DFT results

ZnPbLi$_2$O$_4$ [I$\bar{4}$2m, No. 121]
functional: r2SCAN+rVV10
enthalpy of formation: -1.6 eV per atom

YCuSb [F-43m]
functional: r²SCAN
atomic volume: 22 Å^3/atom

Pt$_3$Te$_2$ [R32, No. 155], (10$\bar{1}$0) surface plane
functional: r²SCAN
surface energy: 0.7 J/m^2

Li2MoO4 [Pnma]
functional: r²SCAN
enthalpy of formation: -2.3 eV per atom
lab value: Li2MoO4 (R-3): formation enthalpy -2.251 eV/atom (298.15 K, National Bureau of Standards evaluation of thermochemical measurements)